Computed values

At the HSE06 level, orthorhombic Ca$_{2}$MgRh$_{2}$ (Immm, #71) (remark: without LO-TO splitting) shows a highest zone-center phonon of 301 cm-1.
According to PBEsol, trigonal As$_{3}$AlN$_{3}$P (P3m1, #156) (remark: without LO-TO splitting) has a highest zone-center phonon of 639 cm-1.
At the PET-MAD-S 1.6+D3(BJ) (machine-learned potential) level, orthorhombic ordered Cd$_{0.5}$Mg$_{0.5}$Se$_{0.5}$Te$_{0.5}$ (I2$_{1}$2$_{1}$2$_{1}$, #24) (remark: without LO-TO splitting) shows a highest zone-center phonon of 283 cm-1.
According to PBEsol, Rb2AuCuSe2 (C2/m) (+2% uniaxial strain along [100]) (remark: without LO-TO splitting) has a highest zone-center phonon of 313 cm-1.
At the PBEsol level, MgHgZn3Se5 (R3m) (on the lattice of MgHgZn3S5) (remark: without LO-TO splitting) shows a highest zone-center phonon of 384 cm-1.
According to HSE06, rhombohedral cesium hexafluorobromate (R$\bar{3}$m, #166) (+2.25% biaxial strain in the (11-20) plane) (remark: without LO-TO splitting) has a highest zone-center phonon of 591 cm-1. In the lab, unstrained CsBrF6 (R-3) shows a highest zone-centre phonon of 562 cm⁻¹ (powder, Raman).
At the vdW-DF-cx level, cubic LiVCoAl (F$\bar{4}$3m, #216) (-1.2% biaxial strain in the (001) plane) (remark: without LO-TO splitting) shows a highest zone-center phonon of 516 cm-1.
At the r²SCAN level, tetragonal Ti$_{3}$Fe$_{2}$Zn (P4/mmm, #123) (remark: without LO-TO splitting) shows a highest zone-center phonon of 357 cm-1.
At the PET-MAD-S 1.6 (machine-learned potential) level, trigonal Pb$_{2}$SnSSe$_{2}$ (P$\bar{3}$m1, #164) (+1% biaxial strain in the (10-10) plane) (remark: without LO-TO splitting) shows a highest zone-center phonon of 190 cm-1.
According to HSE06, fluorite-type PtSn$_{2}$ (-1% biaxial strain in the (111) plane) (remark: without LO-TO splitting) has a highest zone-center phonon of 150 cm-1.
According to PET-OMat-S (machine-learned potential), rhombohedral Ti$_{3}$N$_{2}$ (R$\bar{3}$m, #166) (on the lattice of Hf3N2) (remark: without LO-TO splitting) has a highest zone-center phonon of 439 cm-1.
At the PET-OMat-S (machine-learned potential) level, tetragonal ZrPtNiZn (I$\bar{4}$m2, #119) (remark: without LO-TO splitting) shows a highest zone-center phonon of 194 cm-1.
According to MACE-MPA-0 (machine-learned potential), cubic PdNiIn$_{2}$ (Fm$\bar{3}$m, #225) (remark: without LO-TO splitting) has a highest zone-center phonon of 144 cm-1.
At the PET-OMAD-S (machine-learned potential) level, cubic aluminum niobate (F$\bar{4}$3m, #216) (remark: without LO-TO splitting) shows a highest zone-center phonon of 1017 cm-1.
According to HSE06, W2RuNi (Pmm2) (+2% uniaxial strain along [001], other dimensions held) (remark: without LO-TO splitting) has a highest zone-center phonon of 228 cm-1.
At the PET-OMat-S (machine-learned potential) level, hexagonal Mo$_{6}$GeSi$_{2}$ (P$\bar{6}$2m, #189) (remark: without LO-TO splitting) shows a highest zone-center phonon of 372 cm-1.
According to PBEsol, Al4NPAs2 (Pm) (remark: without LO-TO splitting) has a highest zone-center phonon of 619 cm-1.
According to HSEsol, LaAuZnGa2 (I-4m2) (on the lattice of LaCuZnGa2) (remark: without LO-TO splitting) has a highest zone-center phonon of 266 cm-1.
At the PBEsol level, rhombohedral ordered In$_{0.6}$Al$_{0.4}$As$_{0.2}$Sb$_{0.8}$ (R3m, #160) (-0.5% biaxial strain in the (0001) plane) (remark: without LO-TO splitting) shows a highest zone-center phonon of 346 cm-1.
According to PBEsol, trigonal Ga$_{4}$Al$_{2}$PSb$_{5}$ (P3m1, #156) (remark: without LO-TO splitting) has a highest zone-center phonon of 341 cm-1.
At the r²SCAN level, tetragonal ZrTiAs (I4/mmm, #139) (at 10 GPa) (remark: without LO-TO splitting) shows a highest zone-center phonon of 382 cm-1.
At the PBEsol level, monoclinic AlGa$_{2}$P$_{2}$Sb (Cm, #8) (+1% biaxial strain in the (100) plane) (remark: without LO-TO splitting) shows a highest zone-center phonon of 418 cm-1.
According to PBEsol, HfTi2Ga (Pmmm) (remark: without LO-TO splitting) has a highest zone-center phonon of 238 cm-1.
According to MACE-MPA-0 (machine-learned potential), orthorhombic Rb$_{2}$NbCl$_{3}$F (Immm, #71) (remark: without LO-TO splitting) has a highest zone-center phonon of 334 cm-1.